DFT results

We ran DFT-LDA on an ultrathin sheet of portlandite CaH2O2 (number of layers: 1) and found that its calculated band gap is 4.45 eV.
We ran GW (G0W0 from PBE) on InGaTeS (R3m) and found that its calculated band gap is 0.53 eV.
In experiments on TiO2 (Pbcn), the band gap is 3.18 eV (powder, nanostructure, valence-loss EELS and UV-VIS diffuse reflectance). When titanium dioxide-II (Pbcn) is calculated with r2SCAN+rVV10, the calculated band gap is 3.01 eV.
We ran DFT (PBE) on the (11-20) surface of ScV2N2Br (P-6m2) (d_slab = 6.2 Å) and found that its calculated band gap is 0.00 eV.
We ran DFT (PBE) on ScInAl2O6 (R3) and found that its calculated band gap is 3.43 eV.
When the (010) surface of sodium superoxide (NaO2) (Pnnm) (d_slab = 13.9 Å) is calculated with DFT (PBEsol), the calculated band gap is 0.00 eV.
When Al2InGa3As6 (P31m) is calculated with DFT (PBEsol), the calculated band gap is 0.41 eV.
When bulk Cu0.8Ni0.2 (alloy) is measured, the band gap is 0 eV (metallic, no gap). We ran r2SCAN meta-GGA on the (100) surface of NiCu4 (C2/m) (d_slab = 7.1 Å) and found that its calculated band gap is 0.00 eV.
When the (001) surface of MoSi2-type TaNi2 (d_slab = 15.6 Å) is calculated with DFT (PBE), the calculated band gap is 0.00 eV.
When the (11-20) surface of AlBN2 (P3m1) (d_slab = 8.6 Å) is calculated with HSE06 hybrid DFT, the calculated band gap is 3.84 eV.
When the (001) surface of TiW (P21/m) (d_slab = 15.4 Å) is calculated with DFT (PBEsol), the calculated band gap is 0.00 eV.
When ordered ZnS0.5Se0.5 (P63mc) is calculated with DFT (PBE), the calculated band gap is 1.38 eV.